DFT results

aluminum nitride AlN by DFT-PBE -> computed widest gap near the Fermi level 4.327 eV, computed gap between filled and empty levels 4.327 eV [experimental value: band gap 6.02 eV (298 K, direct)]
niobium sulfide NbS2 (P6_3/mmc, No. 194), S_i^{×}, in the sulfur-rich limit, using a cell of 24 atoms by SevenNet-0 (machine-learned potential) (remark: doubtful: it includes the strain energy of another functional's geometry) -> defect formation energy 2.25 eV
yttrium scandium niobium oxide YScNb2O8 (P2, No. 3) by r2SCAN+D3(BJ)-ATM (remark: doubtful) -> hole mass (harmonic mean over directions) 1.878 m_e
CuPt-ordered In2AsSb(11-20) surface, film 8.9 angstroms in thickness by DFT-PBEsol -> surface energy 0.44 J/m²
PdSeS (P2_1/c, No. 14) by DFT-PBE -> computed band gap 0.00 eV [experimental value: PdSeS (PdS2 type): band gap 0.65 eV]
CuPt-ordered InGaSb2 (R3m), Cd substituting for In, 1 in 7 by RPBE -> substitution energy 0.57 eV
Mo2NiB2 (Immm) by DFT-PBEsol (remark: doubtful: it includes the strain energy of another functional's geometry) -> energy of formation -0.58 eV per atom
Cu3Au-type Pt3Mn(111) surface, film 4.5 angstroms in thickness by LDA (VWN) (remark: doubtful) -> density of states within about 0.2 eV of the Fermi level 1.204 states/eV per atom
Cd4Se2STe (Amm2, No. 38) by DFT-PBE -> mean distance from Se to its 4 nearest neighbours 2.697 Å
Na2O6IBr (P21) by DFT-PBE (remark: doubtful) -> mean electron mass 2.40 electron masses
GeScSbS4 (F222, No. 22) by DFT-PBEsol -> lattice constant a 7.514 Å, lattice constant b 7.517 Å, lattice constant c 10.55 Å, density 4.098 g/cm³, mean distance to the nearest neighbour 2.603 Å, mean distance from Ge to its 6 nearest neighbours 2.686 Å
In3Ga3Sb2As4 (Cm) by PET-MAD-S 1.6 (machine-learned potential) -> volume 27.6 Å³ per atom
Ge11Si (P3m1, No. 156), Cu_i^{×}, cell size N_atoms = 36 by PBE0 -> largest spin moment on one atom 0.092 μB
Ta2NbCN2 (Amm2), Zr substituting for Ta, 25% Zr by DFT-PBEsol -> lattice constant a 2.936 Å, lattice constant b 9.243 Å, lattice constant c 5.202 Å, mean distance from the doped site to its 6 nearest neighbours 2.236 Å, change in volume per atom 2.593 %
Ga2BAs3 (P3m1), (11-20) surface, 7.7 Å film by DFT-PBE -> ionization potential 4.98 eV
Al3P2As (P3m1, No. 156) by MACE-MPA-0 (machine-learned potential) -> volume 21.5 Å³ per atom
Cs2ClBr(10-10) surface (R-3m, No. 166), film 5.9 angstroms in thickness by DFT-PBEsol -> electron affinity 1.43 eV
yttrium scandium indium nitride YSc2In3N6 (C2/m, No. 12), (100) surface plane, film 13.9 angstroms in thickness by SevenNet-l3i5+D3(BJ) (machine-learned potential) -> surface energy 1.34 J/m²
Ge (P-3m1, No. 164), Ga_Ge, substitution level 1/36 by DFT-PBEsol -> computed gap between filled and empty levels 0.000 eV
Al2SeS (P6_3mc, No. 186), freestanding sheet, 2-layer by PBE+D3(BJ) -> mean distance to the nearest neighbour 2.385 Å, height between the outermost atoms 12.85 Å, mean spacing of the layers 8.028 Å
AlGaIn2SbAs3 (Cm, No. 8) by HSE03 (remark: doubtful: it includes the strain energy of another functional's geometry) -> energy of mixing from In2GaAlSb4 and In2GaAlAs4 in the Cm structure 35.29 meV/atom
nickel antimonide Ni3Sb (Pmmn, No. 59), (100) surface plane, film 8.6 angstroms in thickness by LDA (VWN) -> density of states within about 0.2 eV of the Fermi level 0.985 states/eV per atom
Sn3GeTe3SSe4, freestanding sheet by DFT (LDA) -> energy of formation -0.11 eV per atom
hafnium titanium carbide Hf5TiC6 (C2/m, No. 12), (100) surface plane, film 14.5 angstroms in thickness by DFT-PBE (remark: doubtful: it includes the strain energy of another functional's geometry) -> surface energy 3.66 J/m²
lithium gallium telluride LiGaTe2 (R3m, No. 160) by DFT-PBEsol -> volume 29.1 Å³ per atom
Sn2GeSeTe2(11-20) surface (P3m1, No. 156), film 8.7 angstroms in thickness by hybrid DFT (HSE06) -> computed band gap 1.11 eV
Bi2YO4Br (P4/mmm, No. 123) by DFT-PBEsol -> volume 17.0 Å³ per atom [experimental value: volume 17.10 Å³/atom (diffraction)]
SnSiGe2 (P3m1, No. 156) by DFT-PBE -> lattice constant a 4.180 Å, lattice constant c 20.51 Å
magnesium manganese germanide MgMnGe (P4/nmm, No. 129), V_Mg^{×}, cell size N_atoms = 24 by DFT-PBE -> density of states within about 0.4 eV of the Fermi level 0.591 states/eV per atom, spin polarisation near the Fermi level -22.34 %, net spin moment of the cell 16.69 μB, largest spin moment on one atom 2.246 μB
calcium cadmium iodide CaCdI4 (P2/m, No. 10), freestanding sheet, 1-layer by PBE+D3 (remark: doubtful: it includes the strain energy of another functional's geometry) -> energy of formation -1.42 eV per atom
L12 Ni3Pt(111) surface (Pm-3m, No. 221), film 10.6 angstroms in thickness by MACE-MPA-0 (machine-learned potential) -> surface energy 1.85 J/m²
BeCl2 (P-3m1), sheet, 1 layer by DFT (LDA) -> electron affinity 1.60 eV